Computed values

With DFT (PBEsol), we obtain for ordered Hf<sub>0.5</sub>Zr<sub>0.5</sub>NiAuAl [P-3m1] (superlattice period 2 + 2) a near-Fermi-level density of states (DOS, window half-width ≈ 0.4 eV) of 0.468 states/eV per atom. With AM05, we obtain for ordered Cd<sub>0.5</sub>Hg<sub>0.5</sub>Te [P4/nmm] (superlattice period 2 + 2) a near-Fermi-level density of states (DOS, window half-width ≈ 0.4 eV) of 0.490 states/eV per atom. With DFT-LDA, we obtain for Hf<sub>2</sub>In<sub>3</sub>Os [P6<sub>3</sub>/mmc] a near-Fermi-level density of states (DOS, window half-width ≈ 0.4 eV) of 0.679 states/eV per atom. With DFT (PBEsol), we obtain for SnTe [P6<sub>3</sub>/mmc] a near-Fermi-level density of states (DOS, window half-width ≈ 0.4 eV) of 0.237 states/eV per atom. Calculations on V2IrRh [Cmmm] (1 + 1 superlattice) with r2SCAN meta-GGA yield a near-Fermi-level density of states (DOS, window half-width ≈ 0.4 eV) of 0.677 states/eV per atom. With DFT (PBEsol), we obtain for GeLaRu [P4/nmm] a near-Fermi-level density of states (DOS, window half-width ≈ 0.4 eV) of 0.710 states/eV per atom, a Hill-averaged shear modulus G<sub>H</sub> of 37.77 GPa, an aggregate Young's modulus Y (VRH) of 97.86 GPa, a single-crystal elastic constant C11 of 170.3 GPa, a single-crystal elastic constant C12 of 73.66 GPa and a single-crystal elastic constant C13 of 42.37 GPa. With rVV10, we obtain for Hf4GaSn [P4/mcc] (1 + 1 superlattice) a near-Fermi-level density of states (DOS, window half-width ≈ 0.4 eV) of 0.807 states/eV per atom. With SCAN+rVV10, we obtain for ordered SrGe<sub>0.25</sub>Si<sub>0.75</sub> [Pmm2] a near-Fermi-level density of states (DOS, window half-width ≈ 0.4 eV) of 0.347 states/eV per atom. Calculations on CGaTi<sub>2</sub> MAX phase with HSE06 hybrid DFT yield a near-Fermi-level density of states (DOS, window half-width ≈ 0.4 eV) of 0.268 states/eV per atom. Calculations on Ti [Im-3m] with HSE06 hybrid DFT yield a near-Fermi-level density of states (DOS, window half-width ≈ 0.4 eV) of 1.627 states/eV per atom. Calculations on ordered TiSe<sub>0.5</sub>S<sub>0.5</sub> [P-3m1] (superlattice period 2 + 2) with N12 yield a near-Fermi-level density of states (DOS, window half-width ≈ 0.4 eV) of 0.571 states/eV per atom. With LDA (VWN), we obtain for FeRh<sub>3</sub> [P6<sub>3</sub>/mmc] a near-Fermi-level density of states (DOS, window half-width ≈ 0.4 eV) of 1.331 states/eV per atom, a spin polarisation in the vicinity of the Fermi level of 33.49 % and a largest atomic spin magnetic moment of 2.591 μB. With OFR2, we obtain for Pt4CoNi [P4/nmm] a near-Fermi-level density of states (DOS, window half-width ≈ 0.4 eV) of 1.077 states/eV per atom, a spin polarisation in the vicinity of the Fermi level of -36.17 % and a largest atomic spin magnetic moment of 2.031 μB. With HSEsol, we obtain for ordered Ag<sub>2</sub>In<sub>0.5</sub>Ga<sub>0.5</sub> [C2/m] (superlattice period 2 + 2) (remark: doubtful: the k-mesh, or the interpolation on it, may be too coarse) a near-Fermi-level density of states (DOS, window half-width ≈ 0.4 eV) of 0.245 states/eV per atom. With DFT (PBEsol), we obtain for AgAl<sub>2</sub>Au [Pm] (superlattice period 3 + 3) a near-Fermi-level density of states (DOS, window half-width ≈ 0.4 eV) of 0.221 states/eV per atom. Calculations on AgCoCu<sub>4</sub> [C2/m] (superlattice period 2 + 2) with HSE06 hybrid DFT yield a near-Fermi-level density of states (DOS, window half-width ≈ 0.4 eV) of 0.268 states/eV per atom, a spin polarisation in the vicinity of the Fermi level of -9.94 % and a largest atomic spin magnetic moment of 1.982 μB. With MS-B86bl, we obtain for Cu2TlInSe4 [I-4] (1 + 1 superlattice) a near-Fermi-level density of states (DOS, window half-width ≈ 0.4 eV) of 0.153 states/eV per atom. Calculations on Ni<sub>3</sub>Pt<sub>3</sub>Ti<sub>4</sub> [C2/m] (superlattice period 2 + 2) with DFT (PBEsol) yield a near-Fermi-level density of states (DOS, window half-width ≈ 0.4 eV) of 0.768 states/eV per atom. Calculations on Ag<sub>2</sub>AsPSe<sub>2</sub> [P2<sub>1</sub>/m] (superlattice period 1 + 1) with LAK (remark: doubtful: the average over energy may be far from the value at the Fermi level itself, and can even change the other way) yield a near-Fermi-level density of states (DOS, window half-width ≈ 0.4 eV) of 0.144 states/eV per atom. With HSE12s, we obtain for AgCuMg<sub>4</sub>Ru<sub>2</sub> [P4/mmm] (superlattice period 1 + 1) a near-Fermi-level density of states (DOS, window half-width ≈ 0.4 eV) of 0.331 states/eV per atom, a Hill-averaged shear modulus G<sub>H</sub> of 57.51 GPa, an aggregate Young's modulus Y (VRH) of 145.0 GPa, a single-crystal elastic constant C11 of 172.2 GPa, a single-crystal elastic constant C12 of 58.27 GPa and a single-crystal elastic constant C13 of 73.56 GPa. Calculations on full-Heusler Co<sub>2</sub>SnTi with r2SCAN meta-GGA yield a near-Fermi-level density of states (DOS, window half-width ≈ 0.4 eV) of 0.250 states/eV per atom, a spin polarisation in the vicinity of the Fermi level of 73.75 % and a largest atomic spin magnetic moment of 1.242 μB. Experiment gives Co2SnTi (Fm-3m) an ordered moment of 1.03 μB (for Co, Moment per Co). With DFT-LDA, we obtain for Si<sub>4</sub>TaTi [P2/c] (superlattice period 2 + 2) a near-Fermi-level density of states (DOS, window half-width ≈ 0.4 eV) of 0.291 states/eV per atom. Calculations on CuNi<sub>2</sub> [P-3m1] with DFT (PBEsol) yield a near-Fermi-level density of states (DOS, window half-width ≈ 0.4 eV) of 1.296 states/eV per atom, a spin polarisation in the vicinity of the Fermi level of -45.13 % and a largest atomic spin magnetic moment of 0.447 μB. With HSE06 hybrid DFT, we obtain for CuPt<sub>3</sub>RhTa [R3m] a near-Fermi-level density of states (DOS, window half-width ≈ 0.4 eV) of 0.512 states/eV per atom. With r2SCAN meta-GGA, we obtain for MgCoPtSi2 [C2/m] (1 + 1 superlattice) a near-Fermi-level density of states (DOS, window half-width ≈ 0.4 eV) of 0.465 states/eV per atom. Calculations on SSeTa [R3m] (superlattice period 4 + 4) with DFT-LDA yield a near-Fermi-level density of states (DOS, window half-width ≈ 0.4 eV) of 0.655 states/eV per atom. Calculations on IrLaPdSb<sub>2</sub> [P4/nmm] with mTASK yield a near-Fermi-level density of states (DOS, window half-width ≈ 0.4 eV) of 0.362 states/eV per atom. With DFT (PBEsol), we obtain for MnFe2Si [Fm-3m] a near-Fermi-level density of states (DOS, window half-width ≈ 0.4 eV) of 0.822 states/eV per atom, a largest atomic spin magnetic moment of 2.429 μB, a magnetocrystalline anisotropy energy (positive for an easy axis) of 0.000 meV/atom, a K<sub>u</sub> of 0.000 MJ/m³ and a m<sub>L</sub> (most magnetic element) of 0.014 μB. Calculations on ZrTiGe4 [F222] (1 + 1 superlattice) with DFT (PBEsol) yield a near-Fermi-level density of states (DOS, window half-width ≈ 0.4 eV) of 0.366 states/eV per atom. With rev-vdW-DF2, we obtain for SeTaTe<sub>3</sub>Zr [P3m1] a near-Fermi-level density of states (DOS, window half-width ≈ 0.4 eV) of 0.466 states/eV per atom. With r2SCAN-L, we obtain for CdNiPtZr [F-43m] a near-Fermi-level density of states (DOS, window half-width ≈ 0.4 eV) of 0.665 states/eV per atom. With DFT (PBEsol), we obtain for ordered Mo<sub>0.5</sub>W<sub>0.5</sub>Cr<sub>5</sub> [Pmmm] (superlattice period 1 + 1) a near-Fermi-level density of states (DOS, window half-width ≈ 0.4 eV) of 0.779 states/eV per atom.